Calculated properties

formula & space group & functional & remark & E_form [eV atom⁻¹] & expt. \\
\hline
HgCd3S2Se2 & Cm & PET-OMAD-S+D3(BJ) (machine-learned potential) & - & -0.47 & - \\
indium yttrium aluminum nitride In2Y3Al3N8 & Pm & DFT-PBEsol & doubtful: it includes the strain energy of another functional's geometry & -1.04 & - \\
vulcanite (copper(II) telluride) & - & PBE+D3(BJ) & - & -0.02 & formation enthalpy = -0.1223 eV/atom (powder, 298 K, emf) \\
lithium bismuth antimonide Li9Bi2Sb & Immm & BLYP & - & -0.61 & - \\